Q: What does r2SCAN+D3(BJ) give for a neutral Ti vacancy in Ti4MoSi3 (Cmmm) (32-atom cell)?
A: The density of states within about 0.4 eV of the Fermi level is 0.668 states/eV per atom.

Q: What does GGA-PBEsol give for As₄BGa₇Sb₄ (No. 38)?
A: The shear modulus (Hill average) is 39.42 GPa, the Young's modulus (Hill average) is 97.86 GPa, the Poisson's ratio (Hill average) is 0.241 and the Vickers hardness (empirical estimate) is 5.952 GPa.

Task: estimate the HSE result for a neutral Pd vacancy defect (Vac_Pd) (site 2 of 2) in Pd₃Zr (No. 139) (32-atom cell).
Answer: density of states within about 0.4 eV of the Fermi level 0.303 states/eV per atom

Q: What does r²SCAN give for Al₂Ga₃In₂Sb₇ (No. 44)?
A: The lattice constant a is 4.435 Å, the lattice constant b is 4.438 Å and the lattice constant c is 43.77 Å.

Q: What does PBEsol+DMFT give for the (100) face of FeHfNiSi₂ (No. 119) (3.7 Å film)?
A: The calculated band gap is 0.00 eV.

Task: estimate the r²SCAN result for a neutral Cd vacancy defect (Vac_Cd) (site 2 of 5) in Cd₅S₆SeZn₂ (No. 160) (42-atom cell) (remark: doubtful: the moment doesn't fit the electron count, so bands are partly filled on this k-mesh).
Answer: net spin moment of the cell 1.253 μB and largest spin moment on one atom 0.242 μB

Task: estimate the r2SCAN+SOC result for the (100) face of Al₂AuBaGe (No. 107) (6.6 Å film).
Answer: surface energy 0.92 J/m2

Task: estimate the HSE result for a Ba dopant on a Sr site (Ba_Sr) (18-fold site) in Al₈InSr₅ (No. 166) (1 in 20).
Answer: density of states within about 0.4 eV of the Fermi level 0.371 states/eV per atom

Task: estimate the SG4 result for GaGe₂Ni₂ (No. 59).
Answer: calculated band gap 0.00 eV

Task: estimate the r²SCAN result for a neutral F interstitial (Fᵢ) in orthorhombic perovskite O₃ScV (40-atom cell, from the pure elements).
Answer: formation energy -1.56 eV

Q: What does DFT-LDA give for Cd₁₅Mg₆SbTe₂₀ (No. 8) (remark: doubtful)?
A: The largest spin moment on one atom is 0.013 μB.

Q: What does r²SCAN give for a Se dopant on a Cl site (Se_Cl) in Cl₆Cs₂RhTl (No. 225) (1 in 24)?
A: The lattice constant a is 10.72 Å, the mean distance from the doped site to its nearest neighbour is 2.341 Å and the change in volume per atom is 0.631 %.

Q: What does GGA-PBEsol give for the (100) face of Au₂Ni₄Sn₇ (No. 12) (19.7 Å film)?
A: The density of states within about 0.2 eV of the Fermi level is 0.455 states/eV per atom.

Task: estimate the GGA-PBEsol result for a neutral Sb-on-S antisite (3-fold site) in a sheet of Sb2S3 (30-atom cell) (remark: doubtful).
Answer: work function 5.14 eV

Q: What does GGA-PBEsol give for a neutral Pd-on-Ag antisite in ScPd2AgGa2 (P-3m1) (36-atom cell)?
A: The density of states within about 0.4 eV of the Fermi level is 0.446 states/eV per atom.

Q: What does rVV10 give for Mg₂S₅Zn₃ (No. 119) (remark: doubtful: it includes the strain energy of another functional's geometry)?
A: The formation energy is -1.17 eV/atom.

Q: What does HSE06+D3 give for a sheet of InBr3 (C2/m) (1 layer)?
A: The mean distance to the nearest neighbour is 2.691 Å, the height between the outermost atoms is 3.102 Å and the lattice constant a is 6.800 Å.

Task: estimate the HSE result for the (110) face of AuCu₂Rh (No. 123) (3.9 Å film) (remark: doubtful: the k-mesh, or the interpolation on it, may be too coarse).
Answer: work function 5.08 eV

Task: estimate the EV93 result for the (101) surface of MgLa4Cu (P4/mmm) (10.6 Å film).
Answer: density of states within about 0.2 eV of the Fermi level 1.301 states/eV per atom

Task: estimate the GGA-PBEsol result for NiAs-type cobalt monoantimonide (No. 194).
Answer: volume 16.2 Å³/atom
In the lab, it shows a volume of 17.03 Å³/atom (diffraction).

Q: What does r2SCAN+D3(BJ) give for F₈Ge₂V (No. 12)?
A: The lattice constant a is 13.62 Å, the lattice constant b is 5.290 Å and the lattice constant c is 4.903 Å.

Q: What does OFR2 give for a neutral O vacancy defect (Vac_O) (next to 2 Pt and 1 Ru) in O₄PtRu (No. 14) (24-atom cell)?
A: The density of states within about 0.4 eV of the Fermi level is 0.523 states/eV per atom.

Task: estimate the PET-MAD-S 1.6+D3(BJ) (machine-learned potential) result for orthorhombic InS (Pnnm).
Answer: bulk modulus 35 GPa

Task: estimate the HSE result for Al substituting for Zn (site 3 of 4) in Cd3Zn4O7 (Cm) (1 in 12).
Answer: calculated widest gap near the Fermi level 0.561 eV and calculated gap between filled and empty levels 0.000 eV